First-principles data

With PET-OMat-S (machine-learned potential), we obtain for orthorhombic Pb$_2$SnSe$_3$ (Pmmn) an atomic volume of 29.4 A^3/atom. With rVV10, we obtain for rhombohedral Y$_3$C$_2$ (R-3m) an atomic volume of 21.4 A^3/atom. Calculations on hexagonal HfAuAl (P-6m2) with GAM yield an atomic volume of 18.2 A^3/atom. Calculations on rhombohedral La$_2$Rh (R-3m) with PET-MAD-S 1.6 (machine-learned potential) yield an atomic volume of 31.4 A^3/atom. With r²SCAN+D3(BJ), we obtain for trigonal WMo$_3$S$_4$Se$_2$Te$_2$ (P3m1) an atomic volume of 20.2 A^3/atom. With GGA-PBEsol, we obtain for monoclinic IrAg$_2$Cu$_3$ (P2/m) an atomic volume of 13.6 A^3/atom. Experimentally, unstrained Ir (Fm-3m) has a volume of 14.15 Å³/atom (diffraction). With MEAM (force field), we obtain for hexagonal close-packed iridium (+2.4% equibiaxial strain in (11-20)) an atomic volume of 14.7 A^3/atom. With r²SCAN, we obtain for trigonal ZrHfNb$_2$N$_4$ (P3m1) an atomic volume of 11.2 A^3/atom. Calculations on HfZrCoNi (Amm2) (-1% biaxial strain in the (001) plane) with PET-OMat-S (machine-learned potential) yield an atomic volume of 16.1 A^3/atom. With PET-OMat-S (machine-learned potential), we obtain for half-Heusler HfPtGe (F-43m) (pressure: 5 GPa) an atomic volume of 19.0 A^3/atom. With r²SCAN, we obtain for hexagonal YMnPb (P6$_3$/mmc) an atomic volume of 23.9 A^3/atom. In the lab, CdO (Fm-3m) shows a volume of 12.94 Å³/atom (diffraction). Calculations on CdO (P63/m) with LDA yield an atomic volume of 18.9 A^3/atom. In the lab, ZrPtGe (Pnma) at ambient pressure shows a volume of 16.91 Å³/atom (295 K, diffraction). Calculations on cubic ZrPtGe (F-43m) (pressure: 3 GPa) with GGA-PBEsol yield an atomic volume of 18.8 A^3/atom. Calculations on In3Al2AsSb4 (R3m) (at 4.5 GPa) with GGA-PBEsol yield an atomic volume of 28.8 A^3/atom. With GGA-PBEsol, we obtain for tetragonal Cs$_2$MoBr$_5$ (P4/mmm) (remark: not the ground state) an atomic volume of 37.6 A^3/atom. Calculations on Ca2LaS3 (P-3m1) with r²SCAN yield an atomic volume of 23.9 A^3/atom.